Computed values

When rhombohedral CdPtF6 [R-3] is calculated with DFT-PBEsol (remark: doubtful), the cell length a is 5.168 Å. Measurements on CdPtF6 (R-3) find a = 5.118, c = 14.623 Å (diffraction).
When monoclinic ZrPtSb2Br2 [Pm] is calculated with rVV10, the cell length a is 6.140 Å, the lattice parameter b is 3.700 Å, the unit cell dimension c is 7.224 Å, the mass per unit volume is 7.010 g/cm³, the average nearest-neighbor distance ⟨dNN⟩ is 2.700 Å and the conventional unit cell angle β is 95.50 degrees.
When hexagonal SrCuP [P63/mmc] is calculated with DFT-PBEsol, the cell length a is 4.068 Å and the unit cell dimension c is 8.435 Å. Experimentally, it has a = 4.146, c = 8.376 Å (X-ray diffraction).
We ran DFT-PBEsol on monoclinic PtNiAl2 [P21] and found that its cell length a is 4.727 Å, its lattice parameter b is 4.761 Å, its unit cell dimension c is 4.731 Å, its mass per unit volume is 9.600 g/cm³, its average nearest-neighbor distance ⟨dNN⟩ is 2.456 Å and its conventional unit cell angle β is 90.46 degrees.
We ran DFT-PBE on a Ge-for-Si substitution (Ge_{Si}) in FeSi-type RuSi [P213] (substituted fraction x = 1/16) and found that its cell length a is 4.744 Å, its average distance from the impurity site to the 13 nearest atoms is 2.756 Å and its change in average atomic volume is 0.628 %.
We ran PBE+D3(BJ) on monoclinic ordered Zr0.5Ti0.5Se2 [P2/m] and found that its cell length a is 5.930 Å, its lattice parameter b is 3.613 Å, its unit cell dimension c is 6.267 Å, its mass per unit volume is 5.627 g/cm³, its average nearest-neighbor distance ⟨dNN⟩ is 2.585 Å and its conventional unit cell angle β is 90.06 degrees.
We ran DFT-PBE on hexagonal Na6MgO4 [P63mc] and found that its cell length a is 7.667 Å and its unit cell dimension c is 5.925 Å.
When a Ga-for-Al substitution (Ga_{Al}) in 211 MAX phase V2AlC (substituted fraction x = 1/8) is calculated with DFT-r2SCAN, the cell length a is 2.887 Å, the unit cell dimension c is 13.09 Å, the average distance from the impurity site to the 12 nearest atoms is 2.797 Å and the change in average atomic volume is -0.064 %.
When ZB InP is calculated with DFT (LDA), the cell length a is 5.826 Å, the mass per unit volume is 4.896 g/cm³, the average nearest-neighbor distance ⟨dNN⟩ is 2.523 Å and the mean nearest-neighbour (NN) distance of phosphorus for a coordination number of 4 is 2.523 Å. Measurements on InP (F-43m) find a = 5.869 Å (cubic) and a density of 4787 kg/m³ (cubic -43m).
We ran DFT-PBE on trigonal MgHg3Zn2S6 [P3m1] and found that its cell length a is 4.064 Å and its unit cell dimension c is 20.10 Å.
We ran DFT-PBEsol on a Sr-for-Na substitution (Sr_{Na}) in sulfohalite (Na6S2O8FCl) (substituted fraction x = 1/12) and found that its cell length a is 10.23 Å, its average distance from the impurity site to the 5 nearest atoms is 2.477 Å and its change in average atomic volume is 4.084 %.
When trigonal Co2NiSi6 [P-3m1] is calculated with DFT-PBEsol, the cell length a is 3.773 Å, the unit cell dimension c is 9.190 Å, the mass per unit volume is 5.058 g/cm³, the average nearest-neighbor distance ⟨dNN⟩ is 2.282 Å and the min. internuclear distance is 2.262 Å.